Simulation summary

formula & symmetry & system & method & calculated VBM–CBM gap [eV] & experimental value \\
\hline
tetragonal CrO$_5$P & P4/n, tetragonal & - & HSE06 & 3.38 & - \\
monoclinic Zn$_3$CaO$_4$ & Cm, monoclinic & - & DD-r2SCANH with spin-orbit coupling & 4.00 & - \\
SrY2O4 & Cmcm & - & HSE06 & 4.70 & SrY2O4 (Pnma): band gap = 6.1 eV (vacuum-ultraviolet reflectance) \\
tetragonal GaBe$_2$CuTe$_4$ & I-42m, tetragonal & - & DD-r2SCANH with spin-orbit coupling & 1.45 & - \\
cubic ZnMg$_3$O$_4$ & Pm-3m, cubic & - & HSE06 & 4.21 & - \\
tarapacaite (CrK$_2$O$_4$) & - & spin-restricted & r2SCAN+U & 3.34 & - \\
ZnAl2GeN4 & I-42m & - & DD-r2SCANH with spin-orbit coupling & 4.89 & - \\
monoclinic Tl$_4$Si$_5$O$_{12}$ & C2/c, monoclinic & - & HSE06 & 4.14 & - \\
monoclinic Bi$_2$Se$_3$ & C2/m, monoclinic & - & r2SCAN+rVV10 & 0.59 & Bi2Se3 (trigonal layered, R-3m): band gap = 0.2 eV (optical measurement) \\
CsInS2 & C2/c & - & HSE06 & 3.28 & - \\
rhombohedral SnGa$_2$I$_6$ & R3, rhombohedral & - & HSE06 & 2.68 & - \\
rhombohedral CaBa$_2$C$_6$O$_6$N$_6$ & R-3, rhombohedral & - & HSE06 & 6.03 & - \\
langasite-type Ba$_3$Zn$_3$TeO$_{14}$P$_2$ & - & - & HSE06 & 5.05 & - \\
B-type Lu$_2$O$_3$ & - & - & DD-r2SCANH with spin-orbit coupling & 6.72 & Lu2O3 (cubic, Ia-3): band gap = 5.8 eV \\
Fe2Ti2O7 & C2/m & - & HSE06 & 3.65 & Fe2Ti2O7 (phase not stated): optical gap = 2.5 eV \\
O3-NaScO2 & R-3m & - & an optimally tuned hybrid & 6.89 & - \\
Nb3Co2Si & Fd-3m & no spin & r2SCAN & 0.00 & - \\
orthorhombic Ni$_3$K$_2$Se$_4$ & Fddd, orthorhombic & - & HSE06 & 1.64 & - \\
orthorhombic MgSiAsP & I2$_1$2$_1$2$_1$, orthorhombic & - & DD-r2SCANH with spin-orbit coupling & 2.06 & - \\
monoclinic Nb$_2$SnO$_6$ & C2/c, monoclinic & - & TASK & 2.33 & band gap = 2.3 eV \\
triclinic AuSeO$_3$ & P-1, triclinic & - & r2SCAN+rVV10 & 1.39 & - \\
marcasite-type RuSb$_2$ & - & - & HSE06 & 0.49 & band gap = 0.33 eV (electrical transport) \\
tetragonal GaIn$_3$P$_4$ & I-42m, tetragonal & - & HSE06 & 1.67 & In0.75Ga0.25P (P63mc): band gap = 1.6 eV (nanostructure, 10 K, photoluminescence assigned to band-to-band emission) \\
chalcopyrite GaCuSe$_2$ & I-42d, tetragonal & - & DD-RSH-CAM with spin-orbit coupling & 1.83 & band gap = 1.68 eV (chalcopyrite, 300 K) \\
monoclinic Sr$_2$GeS$_4$ & P2$_1$/m, monoclinic & - & HSE06 & 3.44 & - \\
orthorhombic Zr$_3$BN & Cmcm, orthorhombic & - & r2SCAN & 0.00 & - \\
triclinic W$_4$ZnCu$_3$O$_{16}$ & P1, triclinic & - & r2SCAN+U & 1.98 & - \\
tetragonal ZnMgS$_2$ & P-4m2, tetragonal & - & G0W0 with spin-orbit coupling & 4.46 & - \\
orthorhombic MgOHF & Pnma, orthorhombic & - & HSE06 & 6.84 & - \\
orthorhombic AlTa & Cmmm, orthorhombic & - & r2SCAN & 0.00 & AlTa (phase not stated): band gap = 0 eV (metallic, no gap) \\
cubic CoV & Fd-3m, cubic & - & r2SCAN & 0.00 & - \\
monoclinic Li$_6$NBr$_3$ & P2$_1$/c, monoclinic & - & HSE06 & 3.48 & - \\